Hf2ZrSnSe8 (space group P3m1), Bi substituting for Sn, 1 in 4 | HISS (remark: doubtful) | net spin magnetic moment per cell: 0.500 μB | maximum local spin moment: 0.064 μB
In6Ir4Ba, film, in (001) orientation,, approximately 10 Å thick, indexed in the unit cell of the ordered structure | GGA-PBEsol | workfunction: 4.06 eV
TiTaFeCo (space group F-43m), (110) surface, 4.2 Å film | PBEsol+SOC | near-Fermi-level density of states (DOS, window half-width ≈ 0.2 eV): 1.054 states/eV per atom | maximum local spin moment: 0.001 μB
Sc2S (space group P63/mmc), (10-10) surface, 11.9 Å film | r²SCAN | mean nearest-neighbour (NN) spacing: 2.576 Å | slab thickness d between the centres of the outermost atoms: 10.44 Å | shortest interatomic distance: 2.490 Å
Ti2ZrMoTe8 (space group P2/m), sheet, 2 layers | DFT-LDA (remark: not the ground state) | near-Fermi-level density of states (DOS, window half-width ≈ 0.2 eV): 0.689 states/eV per atom | maximum local spin moment: 0.002 μB
SnAuBa, film, in (11-20) orientation,, roughly 12 Å in thickness, outermost Sn sites occupied by Pb | GGA-PBEsol | calculated band gap: 0.00 eV
PdCrWMoN (space group Pmmm) | SCAN | near-Fermi-level density of states (DOS, window half-width ≈ 0.4 eV): 0.859 states/eV per atom
NbTaHf2Ge2 (100) surface (space group Immm), slab thickness = 3.8 Å | r²SCAN | mean nearest-neighbour (NN) spacing: 2.681 Å | slab thickness d between the centres of the outermost atoms: 2.275 Å | shortest interatomic distance: 2.678 Å
AlCu5Pt6 (space group C2/m) | optB88-vdW | near-Fermi-level density of states (DOS, window half-width ≈ 0.4 eV): 0.591 states/eV per atom
CuMn5S8 (space group I-4m2) | GGA-PBEsol | unit cell dimension a: 6.746 Å | lattice parameter c: 9.534 Å
monoclinic TaLaO4 | GGA-PBEsol | unit cell dimension a: 7.625 Å | b: 5.529 Å | lattice parameter c: 7.786 Å | conventional-cell β: 101.1 deg [experiment: a = 7.63, b = 5.579, c = 7.822 Å (monoclinic P21/c, ceramic, 303 K, powder diffraction, on the paper's own axes)]
Sn3Ge4C (space group P3m1), neutral Ge vacancy defect (site 3 of 4), 32-site supercell, all Δμ = 0 relative to the elemental phases | HSE (remark: doubtful: it includes the strain energy of another functional's geometry) | formation energy E_f: 1.72 eV
Ta2MgSe3S (space group Pmn21) | GGA-PBEsol | S-wave velocity of the polycrystalline material: 2.517 km/s | Debye temperature from elastic wave velocities: 308.8 K
SmSeO3Cl (010) surface (space group Pnma), slab thickness = 3.6 Å | r²SCAN (remark: doubtful: it includes the strain energy of another functional's geometry) | E_surf: 0.45 J/m²
6H-SiC (space group P63mc), Nb on the Si site (site 2 of 3), 1 in every 24 substituted | GGA-PBEsol | calculated widest band gap in the vicinity of the Fermi level: 1.704 eV | calculated energy gap between occupied and unoccupied states: 0.000 eV [experiment: undoped SiC (6H, P63mc): band gap = 2.86 eV (298 K, indirect)]
RhAgCs2F6 (space group Fm-3m) | HSE | unit cell dimension a: 8.954 Å | mass density: 5.465 g/cm3 | mean nearest-neighbour (NN) spacing: 2.277 Å | shortest interatomic distance: 1.990 Å
In2AlPSb2 (space group P3m1), neutral Al-on-In antisite (site 4 of 4), 48-atom cell | r2SCAN-L | calculated energy gap between occupied and unoccupied states: 0.000 eV
tetragonal SrTiO3 (space group I4/mcm), Ni substituting for Ti, 1 in 8 | GGA-PBEsol | substitutional energy: 8.10 eV
CaGe2P2 (space group R-3m) | TM | near-Fermi-level density of states (DOS, window half-width ≈ 0.2 eV): 0.085 states/eV per atom
TaW3S4Se4 (space group Cm), Cl substituting for Se (site 4 of 4), 1 in 8 | HSE06+D3(BJ) (remark: doubtful: it includes the strain energy of another functional's geometry) | substitutional energy: -0.94 eV
V3B2 (101) surface (space group P4/mbm), slab thickness = 9.2 Å | HSE | near-Fermi-level density of states (DOS, window half-width ≈ 0.2 eV): 0.374 states/eV per atom
TaTiHf2N (space group P4/mmm), Zr on the Hf site, 1 in every 12 substituted | r2SCAN+SOC (remark: doubtful: it includes the strain energy of another functional's geometry) | substitutional energy: 0.04 eV
Ca2CoNiN2 (space group P42/mnm), C substituting for N, 1 in 8 | GGA-PBEsol | near-Fermi-level density of states (DOS, window half-width ≈ 0.4 eV): 0.452 states/eV per atom | spin polarisation near the Fermi level: -2.72 % | net spin magnetic moment per cell: 1.911 μB | maximum local spin moment: 0.578 μB
NbCrSr2O6 (space group Fm-3m) | HSE (remark: not the ground state) | mean atomic volume: 12.2 Å3/atom
TiMo4 (space group R-3m), (0001) surface, 18.1 Å film | DFT-LDA (remark: doubtful: it includes the strain energy of another functional's geometry) | E_surf: 3.31 J/m²
Zr2Hf3S8Te2 (space group P-3m1), P on the S site (site 1 of 4), 1 in every 32 substituted | rVV10 | near-Fermi-level density of states (DOS, window half-width ≈ 0.4 eV): 0.208 states/eV per atom
CoC4N2H4Cl2, neutral C-on-Cl antisite in a sheet, 26-atom cell | TASK | net spin magnetic moment per cell: 3 μB | maximum local spin moment: 1.695 μB
Y4O (space group Pm-3m), neutral O vacancy defect, cell size N_atoms = 35 | GGA-PBEsol | near-Fermi-level density of states (DOS, window half-width ≈ 0.4 eV): 1.109 states/eV per atom
CuMgP (space group P63mc) | r²SCAN | unit cell dimension a: 3.955 Å | lattice parameter c: 6.578 Å | mass density: 4.429 g/cm3 | mean nearest-neighbour (NN) spacing: 2.461 Å | shortest interatomic distance: 2.374 Å
ScSbSe2Te (space group Cm), freestanding sheet, 1L | HSE06+D3 (remark: doubtful) | ionization potential: 5.09 eV
In2Ag8Mg (space group C2/m) | PET-OMat-S (machine-learned potential) | ΔHf: -0.09 eV per atom
CrCo7 (space group Fm-3m), Mo substituting for Cr, 1 in 4 | r2SCAN+rVV10 | near-Fermi-level density of states (DOS, window half-width ≈ 0.4 eV): 0.866 states/eV per atom | spin polarisation near the Fermi level: -12.40 % | net spin magnetic moment per cell: 54.44 μB | maximum local spin moment: 2.402 μB